First-principles data

Experimentally, V4Zn5 (I4/mmm) has a volume of 14.22 Å³/atom (diffraction).
Task: estimate the rev-vdW-DF2 result for V4Zn5 (I4/mmm).
Answer: V/N 13.8 A^3/atom

In experiments on Nb3B4 (Immm), the volume is 10.97 Å³/atom (diffraction).
Task: estimate the rev-vdW-DF2 result for Nb3B4 (Immm).
Answer: V/N 10.4 A^3/atom

In experiments on Ru2Si3 (Pbcn), the volume is 13.45 Å³/atom (diffraction).
Q: What does rev-vdW-DF2 give for orthorhombic diruthenium trisilicide?
A: The V/N is 13.9 A^3/atom.

Task: estimate the rev-vdW-DF2 result for Nb<sub>5</sub>B<sub>6</sub> (Cmmm, no. 65).
Answer: V/N 10.8 A^3/atom

In experiments on ZrCl (R-3m), the volume is 22.37 Å³/atom (diffraction).
Q: What does rev-vdW-DF2 give for zirconium(I) chloride (R-3m, no. 166)?
A: The V/N is 22.6 A^3/atom.

Measurements on ZnF2 (P42/mnm) find a volume of 11.55 Å³/atom (diffraction).
Task: estimate the rev-vdW-DF2 result for rutile-type zinc(II) fluoride.
Answer: V/N 11.9 A^3/atom

Q: What does rev-vdW-DF2 give for zirconium(III) bromide (P6<sub>3</sub>/mcm, no. 193) (remark: has imaginary modes; open d shells are described poorly without a U)?
A: The V/N is 30.9 A^3/atom.

In the lab, ZrH2 (I4/mmm) shows a volume of 9.09 Å³/atom (diffraction).
Task: estimate the rev-vdW-DF2 result for epsilon-ZrH2 (I4/mmm).
Answer: V/N 9.1 A^3/atom

Q: What does rev-vdW-DF2 give for PdP2 (C2/c)?
A: The V/N is 16.9 A^3/atom.

In the lab, MoP (P-6m2) shows a volume of 14.35 Å³/atom (diffraction).
Task: estimate the rev-vdW-DF2 result for MoP (P-6m2).
Answer: V/N 14.5 A^3/atom

Q: What does rev-vdW-DF2 give for zinc-blende AlP (F-43m) (remark: has imaginary modes)?
A: The V/N is 20.7 A^3/atom.

Measurements on NiO (Fm-3m) find a volume of 9.08 Å³/atom (diffraction).
Task: estimate the rev-vdW-DF2 result for nickel monoxide (R-3m, no. 166) (remark: open d shells are described poorly without a U).
Answer: V/N 9.0 A^3/atom

When RuAl (Pm-3m) is measured, the volume is 13.39 Å³/atom (diffraction).
Q: What does DFT (PBEsol) give for RuAl (Pm-3m) (CsCl type structure)?
A: The V/N is 13.2 A^3/atom.

Experimentally, VN (Fm-3m) has a volume of 8.77 Å³/atom (diffraction).
Task: estimate the rev-vdW-DF2 result for cubic vanadium(III) nitride (remark: has imaginary modes).
Answer: V/N 8.6 A^3/atom

Experiment gives CoO (Fm-3m) a volume of 9.65 Å³/atom (diffraction).
Task: estimate the rev-vdW-DF2 result for cobaltous oxide (R3m, no. 160) (remark: has imaginary modes; open d shells are described poorly without a U).
Answer: V/N 11.1 A^3/atom

Task: estimate the rev-vdW-DF2 result for RuAl2 (Fddd).
Answer: V/N 13.9 A^3/atom

When Nb12O29 (C2/m) is measured, the volume is 13.96 Å³/atom (diffraction).
Task: estimate the rev-vdW-DF2 result for m-Nb<sub>12</sub>O<sub>29</sub> (remark: has imaginary modes; open d shells are described poorly without a U).
Answer: V/N 14.2 A^3/atom

Q: What does rev-vdW-DF2 give for tungsten dioxydifluoride (Cmcm, no. 63) (remark: has imaginary modes)?
A: The V/N is 13.3 A^3/atom.

Task: estimate the rev-vdW-DF2 result for scandium(III) iodide (R-3, no. 148).
Answer: V/N 38.1 A^3/atom

Experimentally, MoBr3 (Pmmn) has a volume of 28.70 Å³/atom (298 K, diffraction).
Q: What does rev-vdW-DF2 give for molybdenum(III) bromide (P6<sub>3</sub>/mcm, no. 193) (remark: has imaginary modes; open d shells are described poorly without a U)?
A: The V/N is 28.9 A^3/atom.

Task: estimate the rev-vdW-DF2 result for D022 niobium trialuminide.
Answer: V/N 15.9 A^3/atom

Measurements on PdF4 (Fdd2) find a volume of 12.57 Å³/atom (diffraction).
Task: estimate the rev-vdW-DF2 result for PdF4 (Fdd2).
Answer: V/N 12.7 A^3/atom

Experimentally, IrO2 (P42/mnm) has a volume of 10.68 Å³/atom (diffraction).
Q: What does rev-vdW-DF2 give for rutile iridium(IV) oxide?
A: The V/N is 10.7 A^3/atom.

Q: What does rev-vdW-DF2 give for Pt<sub>6</sub>Si<sub>5</sub> (P2<sub>1</sub>/m, no. 11)?
A: The V/N is 15.5 A^3/atom.